r2SCAN-L predicts that Cd₂InTaO₆ (R3, rhombohedral) (on the lattice of Mn2InTaO6) has a calculated minimum vertical band gap of 2.773 eV.
MGGAC gives Hg5ZnSe5Te (Pmm2) a calculated minimum vertical band gap of 0.344 eV.
PBEsol+D3 predicts that Al4GaP5 (I-4) (on the lattice of Al4GaAs5) has a calculated minimum vertical band gap of 2.081 eV.
HSE06 gives AuBiO2 (P63/mmc) (remark: doubtful: differences from other cells or methods may come from unequal k-meshes, smearings or other settings) a calculated minimum vertical band gap of 2.646 eV.
HSE06 predicts that Pb₃SnTe₄ (C2/m, monoclinic) has a calculated minimum vertical band gap of 0.905 eV.
In the lab, unstrained GaS (P63/mmc) shows a smallest direct gap of 2.79 eV (powder, diffuse reflectance). MS1 predicts that hexagonal gallium monosulfide (+0.75% uniaxial strain along [11-20]) has a calculated minimum vertical band gap of 2.232 eV.
When ZnO (wurtzite, P63mc) is measured, the band gap is 3.44 eV (single crystal, 10 K, photoluminescence). HSE06 gives ZnO (Pm-3m) (remark: doubtful) a calculated minimum vertical band gap of 2.145 eV.
HSE06+D3 predicts that C8H6BrN (P-1) has a calculated minimum vertical band gap of 4.601 eV.
AM05 predicts that Rb₂NaCoH₆ (P3̄m1, trigonal) has a calculated minimum vertical band gap of 1.910 eV.
HSE06 gives Mg₅ZnSe₃Te₃ (P3m1, trigonal) (-1.5% biaxial strain in the (11-20) plane) a calculated minimum vertical band gap of 2.529 eV, a harmonic mean of the directional hole effective masses of 0.399 m_e, a strain energy per atom of 2.573 meV/atom and a ⟨σ∥⟩ (tension positive) of -0.998 GPa.
When unstrained ZrO2 (monoclinic, P21/c) is measured, the smallest direct gap is 5.3 eV (electron energy loss spectroscopy). HSE06 gives zirconium(IV) oxide (Pnma, orthorhombic) (on the lattice of TiO2) a calculated minimum vertical band gap of 6.375 eV.
HSE06+D3 predicts that SbSe₂ (C2/m, monoclinic) (+3% biaxial strain in the (001) plane) has a calculated minimum vertical band gap of 1.582 eV, a strain energy per atom of 6.342 meV/atom and a ⟨σ∥⟩ (tension positive) of 1.111 GPa.
r2SCAN+D4 predicts that C₂H₉N₄O₄P (Cc, monoclinic) (at 3 GPa) has a calculated minimum vertical band gap of 5.357 eV.
HSE06 gives Na2ZnTiTe4 (I-4) a calculated minimum vertical band gap of 2.033 eV and a harmonic mean of the directional hole effective masses of 0.863 m_e.
In the lab, unstrained CdSe (P63mc) shows a hole mass of 0.6 m_e. In the lab, unstrained CdSe (zincblende, F-43m) shows a band gap of 1.7 eV (300 K). HSE12s predicts that cubic cadmium(II) selenide (F4̄3m, cubic) (+0.8% biaxial strain in the (110) plane) has a calculated minimum vertical band gap of 1.544 eV and a harmonic mean of the directional hole effective masses of 0.306 m_e.
HSE06 gives Cd₆S₅Te (R3, rhombohedral) a calculated minimum vertical band gap of 1.897 eV and a harmonic mean of the directional hole effective masses of 0.405 m_e.
PBEsol predicts that K4Au2PBi (Amm2) (-2% uniaxial strain along [100]) has a calculated minimum vertical band gap of 0.963 eV.
HSEsol predicts that Sn₂PtSe₆ (C2/m, monoclinic) (+2% biaxial strain in the (001) plane) has a calculated minimum vertical band gap of 1.386 eV.
vdW-DF-C09 predicts that KAlSe₂ (C2/c, monoclinic) has a calculated minimum vertical band gap of 2.862 eV.
HSE06 gives Zn₃In₂Se₆ (R3, rhombohedral) (+1.5% uniaxial strain along [11-20]) a calculated minimum vertical band gap of 1.885 eV, a harmonic mean of the directional hole effective masses of 0.408 m_e, a strain energy per atom of 0.972 meV/atom and a uniaxial stress (tension positive) of 0.836 GPa.
HSE06+D3(BJ) predicts that CdSnO₂ (Pmm2, orthorhombic) (at 8 GPa) has a calculated minimum vertical band gap of 1.356 eV.
RS-DDH predicts that PbSnS₂ (Amm2, orthorhombic) (-0.5% biaxial strain in the (001) plane) has a calculated minimum vertical band gap of 1.079 eV.
LAK predicts that GeSb₄Se₇ (P3̄m1, trigonal) has a calculated minimum vertical band gap of 0.401 eV.
HSE06 predicts that MgIn₂SiN₄ (I4̄2m, tetragonal) (+2.4% biaxial strain in the (001) plane) has a calculated minimum vertical band gap of 2.656 eV, a harmonic mean of the directional hole effective masses of 0.814 m_e, a strain energy per atom of 7.485 meV/atom and a ⟨σ∥⟩ (tension positive) of 3.912 GPa.
PBEsol predicts that GaB₂P₃ (Imm2, orthorhombic) has a calculated minimum vertical band gap of 0.645 eV.
HSE06 predicts that BaSiP₂O₈ (C2/m, monoclinic) has a calculated minimum vertical band gap of 7.495 eV.
WC gives Si₂CN₄ (Aea2, orthorhombic) (+0.5% uniaxial strain along [010]) a calculated minimum vertical band gap of 4.285 eV.
HSE06 predicts that Lu₃Ga₂Al₂N₇ (R3m, rhombohedral) has a calculated minimum vertical band gap of 2.201 eV and a harmonic mean of the directional hole effective masses of 0.433 m_e.
HSE06 gives Cd2STe (I-42d) a calculated minimum vertical band gap of 1.594 eV.
HSE06 gives BeMgO₂ (I4̄2d, tetragonal) a calculated minimum vertical band gap of 6.533 eV, a GH of 76.96 GPa, a polycrystalline Young's modulus (Hill) of 200.2 GPa, a C11 of 270.3 GPa, a C12 of 126.8 GPa and a C13 of 146.0 GPa.
PBEsol gives YCuSTe (P2₁/c, monoclinic) (+2.25% shear strain between [010] and [100]) a calculated minimum vertical band gap of 0.493 eV.
evGW@r2SCAN predicts that ScAgSe₂ (P2₁2₁2₁, orthorhombic) has a calculated minimum vertical band gap of 2.244 eV.